formula	space group	system	method	remark	mean atomic volume [Å³/atom]	lab value
Ti₂PtCu	P4mm	-	DFT-LDA	-	14.3	-
MoCrO6	Amm2	-	PET-OMAD-S (machine-learned potential)	-	13.8	-
NbOSe	Cmmm	-	MACE-MPA-0 (machine-learned potential)	-	16.9	-
RuAs₄	P2₁/c	-	r2SCAN meta-GGA	-	18.9	-
In8SeSTe6	Cmm2	+1% uniaxial strain along [001]	DFT (PBE)	-	32.8	-
ZrSiO₄	P4̄m2	-	DFT (PBEsol)	-	10.0	ZrSiO4 (I41/amd): volume 10.90 Å³/atom (diffraction)
B2 LuAu	Pm-3m	-2% biaxial strain in the (111) plane	DFT (PBE)	-	21.7	unstrained LuAu (Pm-3m): volume 21.35 Å³/atom (diffraction)
Pb3HfNb2O9	Cmmm	-	r2SCAN meta-GGA	-	13.6	-
GeSiCSn	P3m1	-	DFT (PBEsol)	-	18.3	-
WRuN	P4/nmm	-2.4% uniaxial strain along [100]	r2SCAN meta-GGA	-	11.4	-
Zn₂SSe	P4̄m2	-	PET-MAD-S 1.6 (machine-learned potential)	-	21.1	-
In₃GaP₃As	Pmm2	-	PW91	-	25.6	-
GaNbS₄	P2/m	-	PET-OMAD-S+D3(BJ) (machine-learned potential)	-	18.2	-
cubic SrTiO₃	-	-	r2SCAN meta-GGA	-	12.0	volume 11.91 Å³/atom (diffraction)
Al₄PAsSb₂	P3m1	-	PET-MAD-S 1.6 (machine-learned potential)	-	25.5	-
GaAlBP₃	P3m1	-	PET-MAD-S 1.6 (machine-learned potential)	-	17.4	-
antiperovskite Sr3SnO	Pm-3m	-2% uniaxial strain along [110]	PBE+D3(BJ)	-	26.6	-
NbTi₃C₄	R3̄m	+1% biaxial strain parallel to (0001)	MACE-MPA-0 (machine-learned potential)	-	10.6	-
HfZrV₂W₂	Pmma	-	PET-OMAD-S (machine-learned potential)	-	16.9	-
Sr2FeO3Cl	P4/nmm	-1.5% uniaxial strain along [110]	PET-OMat-S (machine-learned potential)	-	16.4	unstrained Sr2FeO3Cl (P4/nmm): volume 15.72 Å³/atom (diffraction)
rocksalt AgF	-	under uniaxial strain of -1.2% in the [001] direction	optB88-vdW	-	15.5	unstrained AgF (Fm-3m): volume 14.89 Å³/atom (diffraction)
TaNbN₂	P3m1	under uniaxial strain of -1% in the [112̄0] direction	DFT (PBEsol)	-	10.4	-
HfZrBr₃Cl₃	P31m	at 0.5 GPa	PBE+D3(BJ)	-	27.6	-
InGa3N4	Pm	-	PET-MAD-S 1.6 (machine-learned potential)	-	12.4	-
rutile SnO₂	-	+1.2% biaxial strain parallel to (110)	DFT (PBEsol)	-	12.4	unstrained SnO2 (P42/mnm): volume 11.97 Å³/atom (diffraction)
BeCl₂	P3̄m1	-	PET-OMAD-S+D3(BJ) (machine-learned potential)	-	16.6	BeCl2 (Ibam): volume 22.58 Å³/atom (diffraction)
In₂BAsBi₂	P3m1	at 2 GPa	DFT (PBEsol)	-	27.4	-
InAl₂As₃	C222	under uniaxial strain of +0.8% in the [010] direction	MACE-MPA-0+D3(BJ) (machine-learned potential)	-	24.5	-
1T-HfSe2	P-3m1	+0.5% biaxial strain in the (0001) plane	r2SCAN+rVV10	-	25.4	-
gamma′-Fe₄C	Pm3̄m	-	r2SCAN meta-GGA	doubtful	11.0	-
In8TeS3Se4	P3m1	-2% uniaxial strain along [1-100]	PBE+D3(BJ)	-	28.7	-
Cd5S3SeTe	R3m	-	PET-OMat-S (machine-learned potential)	-	28.8	-